Q: What does MEAM (force field) give for the (110) facet of Ni8Cu (space group I4/mmm) (film thickness 15.6 Å)?
A: The specific surface energy is 1.9 J m-2.

Task: estimate the sX-LDA result for YScInN3 (space group P4/nmm).
Answer: theoretical electronic band gap 1.4 eV

Q: What does r²SCAN give for the (001) surface of Cr3Co (space group Cmcm) (4.0 Å film) (remark: doubtful)?
A: The density of states within about 0.2 eV of the Fermi energy is 0.918 states/eV per atom, the near-EF spin polarization is 38.10 % and the largest local spin magnetic moment μ_spin is 2.812 μ_B.

Q: What does r²SCAN give for a Cl_Se center (next to 4 Cd) in Cd2HgSe3 (space group I-4m2) (1/15 substitution)?
A: The ΔE_sub is 0.2 eV.

Q: What does r2SCAN-L give for TaV5W6 (space group Immm)?
A: The theoretical electronic band gap is 0.0 eV.

Task: estimate the r²SCAN result for P substituting for O (4-fold site) in La4Ti3O12 (space group R-3) (1 in 24).
Answer: theoretical largest energy gap near the Fermi level 0.662 eV and theoretical energy of the lowest unoccupied state relative to the highest occupied state 0.662 eV
In the lab, undoped La4Ti3O12 (R-3) shows a band gap of 3.95 eV (powder, diffuse reflectance onset).

Q: What does r2SCAN+SOC give for ScPt5P (space group P4/mmm)?
A: The density of states within about 0.4 eV of the Fermi energy is 0.223 states/eV per atom.

Task: estimate the MACE-MPA-0 (machine-learned potential) result for KYSiSe4 (space group P21).
Answer: Debye temperature derived from elastic moduli 192.6 K

Task: estimate the r²SCAN result for the (001) facet of ScCuSe2 (space group C2/m) (film thickness 11.7 Å).
Answer: theoretical direct band gap 1.048 eV

Q: What does r²SCAN give for Sr2AcYO4I2 (space group Amm2) (remark: doubtful: the cell and its end members may not have kept one structure)?
A: The energy relative to the composition-weighted average of SrAcO2I and SrYO2I in their I4mm forms is -3.765 meV atom⁻¹.

Task: estimate the HSE result for Fe3Ni3Pt8In2 (space group Fmm2).
Answer: theoretical electronic band gap 0.0 eV

Q: What does HSE give for the (10-10) facet of HfTiGe (space group P-62m) (film thickness 12.1 Å)?
A: The WF is 3.8 eV.